DFT results

1. monoclinic Na2NiAlO4 (space group P2/m): HSE06 sizes of the largest moments within atomic spheres (Ni) 0.87 μB
2. Nd5Ir3 (space group P4/ncc): r²SCAN energy of formation -0.69 eV per atom [lab value: formation enthalpy = -477.6 kJ/mol (powder, direct synthesis calorimetry)]